Simulation summary

LaSn2Pb [P4/mmm] by PET-OMAD-S (machine-learned potential) -> Hill shear modulus 15.05 GPa, Hill-averaged Young's modulus 41.28 GPa, maximum zone-centre phonon frequency ω_max of the modelled cell 130.0 cm-1, excess enthalpy over a mechanical mixture of Pm-3m LaPb3 and Pm-3m LaSn3 0.667 meV per atom, VRH Poisson's ratio 0.371, polycrystalline longitudinal sound velocity 2.895 km/s
sudburyite (palladium antimonide) by MACE-MPA-0 (machine-learned potential) -> Hill shear modulus 27.84 GPa, Hill-averaged Young's modulus 76.46 GPa, elastic tensor component C11 134.1 GPa, elastic tensor component C12 98.95 GPa, elastic tensor component C13 70.71 GPa, elastic tensor component C33 156.0 GPa
LuBSe3 [R-3c] by PET-OMAD-S (machine-learned potential) -> Hill shear modulus 21.77 GPa, Hill-averaged Young's modulus 57.92 GPa, elastic tensor component C11 100.1 GPa, elastic tensor component C12 50.51 GPa, elastic tensor component C13 42.56 GPa, elastic tensor component C33 61.25 GPa
PtIrMoW [No. 25] by PET-OMat-S (machine-learned potential) -> Hill shear modulus 153.7 GPa, Hill-averaged Young's modulus 391.3 GPa, VRH Poisson's ratio 0.273, polycrystalline longitudinal sound velocity 5.202 km/s, vt (polycrystal) 2.909 km/s, ΘD (elastic) 388.8 K
tetragonal PTO [No. 99], at 10 GPa by DFT (PBEsol) -> Hill shear modulus 85.41 GPa, Hill-averaged Young's modulus 223.6 GPa, elastic tensor component C11 366.0 GPa, elastic tensor component C12 147.0 GPa, elastic tensor component C13 134.2 GPa; vs expt.: PbTiO3 (P4mm) at ambient pressure: Young's modulus = 81 GPa (298 K), C11 = 235 GPa (single crystal, Brillouin scattering), C13 = 77 GPa (single crystal, Brillouin scattering); PbTiO3 (perovskite, P4mm) at ambient pressure: C12 = 97 GPa (300 K, Brillouin scattering)
sodium yttrium sulfide [No. 166], at 1 GPa by DFT (PBEsol) -> Hill shear modulus 33.97 GPa, Hill-averaged Young's modulus 84.08 GPa, elastic tensor component C11 117.9 GPa, elastic tensor component C12 32.06 GPa, elastic tensor component C13 29.71 GPa
MoWTaC2 [No. 160] by PET-MAD-S 1.6 (machine-learned potential) -> Hill shear modulus 127.3 GPa, Hill-averaged Young's modulus 329.8 GPa, elastic tensor component C11 413.3 GPa, elastic tensor component C12 175.8 GPa, elastic tensor component C13 199.7 GPa, elastic tensor component C33 441.4 GPa
NaLi3S2 [Pn-3m] by DFT (PBEsol) -> Hill shear modulus 20.67 GPa, Hill-averaged Young's modulus 52.51 GPa, maximum zone-centre phonon frequency ω_max of the modelled cell 422.4 cm-1, excess enthalpy over a mechanical mixture of Fm-3m Li2S and Fm-3m Na2S 71.76 meV per atom, VRH Poisson's ratio 0.271, polycrystalline longitudinal sound velocity 6.198 km/s
ordered AlSb0.5P0.5 [No. 115] by DFT (PBEsol) -> Hill shear modulus 35.66 GPa, Hill-averaged Young's modulus 90.94 GPa, maximum zone-centre phonon frequency ω_max of the modelled cell 383.3 cm-1, excess enthalpy over a mechanical mixture of F-43m AlSb and F-43m AlP 70.39 meV per atom, VRH Poisson's ratio 0.275, polycrystalline longitudinal sound velocity 5.735 km/s
MgCa3S4 [No. 221] by PET-OMAD-S (machine-learned potential) -> Hill shear modulus 42.25 GPa, Hill-averaged Young's modulus 103.1 GPa, maximum zone-centre phonon frequency ω_max of the modelled cell 279.7 cm-1, excess enthalpy over a mechanical mixture of Fm-3m CaS and Fm-3m MgS 45.52 meV per atom, VRH Poisson's ratio 0.220, polycrystalline longitudinal sound velocity 6.643 km/s
InCu2Au [No. 164] by PET-MAD-S 1.6 (machine-learned potential) -> Hill shear modulus 24.82 GPa, Hill-averaged Young's modulus 68.98 GPa, elastic tensor component C11 111.6 GPa, elastic tensor component C12 86.44 GPa, elastic tensor component C13 99.46 GPa, elastic tensor component C33 185.6 GPa
zinc-blende gallium(III) phosphide [No. 216] by PET-OMAD-S (machine-learned potential) -> Hill shear modulus 44.99 GPa, Hill-averaged Young's modulus 113.3 GPa, elastic tensor component C11 118.9 GPa, elastic tensor component C12 58.17 GPa, elastic tensor component C44 58.54 GPa, maximum zone-centre phonon frequency ω_max of the modelled cell 355.0 cm-1; vs expt.: shear modulus = 56.5 GPa, Young's modulus = 140 GPa, C11 = 141.2 GPa (zincblende, single crystal, 300 K, n-type, 1-8e16 cm-3), C12 = 62 GPa (zincblende, 300 K), C44 = 70.47 GPa (zincblende, single crystal, 300 K, n-type, 1-8e16 cm-3)
TaHf2C3 [No. 164] by PET-OMAD-S (machine-learned potential) -> Hill shear modulus 173.5 GPa, Hill-averaged Young's modulus 424.3 GPa, elastic tensor component C11 476.1 GPa, elastic tensor component C12 128.6 GPa, elastic tensor component C13 162.0 GPa, elastic tensor component C33 439.2 GPa
HfSTe [No. 216] by PET-OMAD-S (machine-learned potential) -> Hill shear modulus 15.83 GPa, Hill-averaged Young's modulus 41.54 GPa, elastic tensor component C11 52.98 GPa, elastic tensor component C12 28.70 GPa, elastic tensor component C44 18.91 GPa, VRH Poisson's ratio 0.312
CsCl-type cesium iodide by DFT (LDA) -> Hill shear modulus 10.10 GPa, Hill-averaged Young's modulus 25.29 GPa, elastic tensor component C11 29.73 GPa, elastic tensor component C12 10.62 GPa, elastic tensor component C44 10.48 GPa, VRH Poisson's ratio 0.252; vs expt.: shear modulus = 7.24 GPa (CsCl type, 298 K, Hill average of measured single-crystal constants, ultrasonic pulse), Young's modulus = 18 GPa (cubic, 293 K, polycrystal average from single-crystal data), C11 = 24.6 GPa (B2, single crystal, 298 K), C12 = 6.7 GPa (300 K), C44 = 6.2 GPa (cesium chloride, single crystal), Poisson's ratio = 0.27 (cubic, 293 K, polycrystal average from single-crystal data)
indium oxyfluoride [No. 166] by DFT (PBEsol) -> Hill shear modulus 45.10 GPa, Hill-averaged Young's modulus 123.7 GPa, elastic tensor component C11 237.8 GPa, elastic tensor component C12 123.5 GPa, elastic tensor component C13 137.3 GPa
Pt5Ca [No. 191] by PET-OMAD-S (machine-learned potential) -> Hill shear modulus 85.09 GPa, Hill-averaged Young's modulus 221.5 GPa, elastic tensor component C11 272.8 GPa, elastic tensor component C12 122.6 GPa, elastic tensor component C13 128.5 GPa, elastic tensor component C33 391.1 GPa
Al4OsRu [No. 65] by DFT (PBEsol) -> Hill shear modulus 139.1 GPa, Hill-averaged Young's modulus 335.7 GPa, maximum zone-centre phonon frequency ω_max of the modelled cell 457.5 cm-1, excess enthalpy over a mechanical mixture of I4/mmm OsAl2 and I4/mmm RuAl2 -1.497 meV per atom, VRH Poisson's ratio 0.206, polycrystalline longitudinal sound velocity 6.837 km/s
LaSi2Ge2 [P-3m1] by MACE-MPA-0 (machine-learned potential) -> Hill shear modulus 15.04 GPa, Hill-averaged Young's modulus 41.82 GPa, elastic tensor component C11 76.21 GPa, elastic tensor component C12 68.23 GPa, elastic tensor component C13 49.00 GPa, elastic tensor component C33 86.54 GPa
MgSe [Cmc21] by DFT (PBEsol) -> Hill shear modulus 14.59 GPa, Hill-averaged Young's modulus 39.74 GPa, maximum zone-centre phonon frequency ω_max of the modelled cell 311.0 cm-1, VRH Poisson's ratio 0.362, polycrystalline longitudinal sound velocity 4.535 km/s, vt (polycrystal) 2.109 km/s
antifluorite disodium oxide by PET-OMAD-S (machine-learned potential) -> Hill shear modulus 29.85 GPa, Hill-averaged Young's modulus 74.45 GPa, elastic tensor component C11 105.7 GPa, elastic tensor component C12 20.82 GPa, elastic tensor component C44 23.51 GPa, VRH Poisson's ratio 0.247
zinc-blende ZnS by DFT (LDA) -> Hill shear modulus 37.43 GPa, Hill-averaged Young's modulus 98.14 GPa, elastic tensor component C11 116.7 GPa, elastic tensor component C12 71.44 GPa, elastic tensor component C44 52.43 GPa; vs expt.: shear modulus = 32.3 GPa (sphalerite, isotropic polycrystalline average), Young's modulus = 74.5 GPa (Cleartran), C11 = 106.7 GPa (zincblende), C12 = 64.6 GPa (cubic), C44 = 46.2 GPa (cubic ZnS structure)
rock-salt rubidium bromide by DFT (PBEsol) -> Hill shear modulus 6.95 GPa, Hill-averaged Young's modulus 17.89 GPa, elastic tensor component C11 33.57 GPa, elastic tensor component C12 4.16 GPa, elastic tensor component C44 3.99 GPa; vs expt.: shear modulus = 6.46 GPa (rock salt, single crystal, 300 K, Hill average of measured single-crystal constants, ultrasonic pulse), Young's modulus = 16.71 GPa (NaCl structure, polycrystal, 298 K, Voigt-Reuss-Hill average of single-crystal constants, from single-crystal elastic constants), C11 = 31.5 GPa, C12 = 4.74 GPa (NaCl structure, single crystal, 4.2 K, adiabatic), C44 = 3.8 GPa (cubic, single crystal, 300 K)
ordered Ga0.5Al0.5P [No. 115] by PET-OMAD-S (machine-learned potential) -> Hill shear modulus 43.54 GPa, Hill-averaged Young's modulus 110.7 GPa, elastic tensor component C11 147.5 GPa, elastic tensor component C12 32.88 GPa, elastic tensor component C13 60.84 GPa, elastic tensor component C33 119.9 GPa